MgO [Fm-3m]
functional: revPBE+D3(BJ)
calculated band gap: 5.01 eV
lab value: band gap 7.8 eV

Se6Te2V3W [P3m1, #156]
functional: DFT (PBEsol)
magnetic moment: 0.18 μB per atom

monoclinic BaBiO3 [C2/m], +0.5% biaxial strain in the (001) plane
functional: DFT (r2SCAN)
calculated band gap: 0.24 eV

C2SiW [P3m1, #156]
functional: SevenNet-l3i5 (machine-learned potential)
remark: without LO-TO splitting
top zone-centre optical mode: 918 cm⁻¹

Br6K2Se [Fm-3m, #225], external pressure of 3 GPa
functional: DFT (r2SCAN)
atomic volume: 28.2 Å³/atom
lab value: Br6K2Se (Fm-3m) at ambient pressure: volume 30.91 Å³/atom (diffraction)

N3Sc2Y [P-3m1, #164], -1% [0001] uniaxial strain
functional: DFT (PBEsol)
atomic volume: 12.1 Å³/atom

Ag11NiSbSn3 [Pm, #6]
functional: MACE-MPA-0 (machine-learned potential)
E_f: 0.01 eV/atom

akimotoite (MgSiO3) [R-3], +1.5% biaxial strain in the (0001) plane
functional: rigid-ion Morse (force field)
E_strained − E_unstrained: 5.872 meV/atom
mean in-plane stress σ_∥ (positive = tensile): 6.516 GPa

AlGaHg2O4 [P-3m1, #164]
functional: DFT (PBE)
remark: without LO-TO splitting
top zone-centre optical mode: 575 cm⁻¹

Ga3AlAs4 [P-4m2], +2% biaxial strain in the (001) plane, other dimensions held
functional: PET-OMat-S (machine-learned potential)
remark: without LO-TO splitting
top zone-centre optical mode: 350 cm⁻¹

AlNPSb [P3m1, #156]
functional: rev-vdW-DF2
mean density of states in a window of roughly ±0.2 eV centred on E_F: 0.155 states/eV per atom
average v_F: 5.362 10⁵ m/s

spinel Lu2MgS4, initial structure: Fd-3m
functional: DFT (PBEsol)
E_f: -1.93 eV/atom

C5Si4Sn [P3m1, #156], (0001) in-plane biaxial strain of -3.6%
functional: PET-OMat-S (machine-learned potential)
E_strained − E_unstrained: 46.41 meV/atom
mean in-plane stress σ_∥ (positive = tensile): -19.03 GPa

ZrPtS4 [P2/m], +2.25% shear strain between [010] and [001]
functional: vdW-DF-cx
E_strained − E_unstrained: 1.202 meV/atom
stress in shear: 0.863 GPa

rock-salt MgTe, relaxed from the rocksalt structure
functional: B3LYP
calculated band gap: 1.57 eV
lab value: MgTe (phase not stated): band gap 3.49 eV

simple cubic Sn
functional: DFT (PBE)
atomic volume: 30.2 Å³/atom
lab value: Sn (I41/amd): volume 27.05 Å³/atom (diffraction)

rutile F2Mn, (001) in-plane biaxial strain of +1.2%
functional: PW91
remark: not the ground state
minimum optical phonon frequency ω_min at the Γ point (imaginary modes negative): -73.94 cm⁻¹

GeN4Si2 [Pm, #6], +1.6% [001] uniaxial strain
functional: SevenNet-0+D3(BJ) (machine-learned potential)
atomic volume: 11.1 Å³/atom

SiTi [Fm-3m, #225]
functional: PET-MAD-S 1.6 (machine-learned potential)
atomic volume: 16.2 Å³/atom

NaBi [P4/mmm]
functional: DFT (PBE)
remark: without LO-TO splitting
top zone-centre optical mode: 154 cm⁻¹

FeTaSe4, sheet, +2.4% uniaxial strain along a shortest lattice vector
functional: DFT (PBEsol)
work function: 4.86 eV

BrKO3 [R3m, #160], -3% biaxial strain in (0001), no Poisson relaxation
functional: DFT (PBE)
static ε_r: 5.9
lab value: unstrained BrKO3 (R3m): static permittivity 7.3 (298 K, at 2 MHz)

GeSi3O8 [Fmm2], at 6 GPa
functional: HSE06@PBE
calculated band gap: 6.88 eV

OsRuAs4 [P2/m], -0.75% uniaxial strain along [001]
functional: DFT (PBE)
remark: without LO-TO splitting
top zone-centre optical mode: 306 cm⁻¹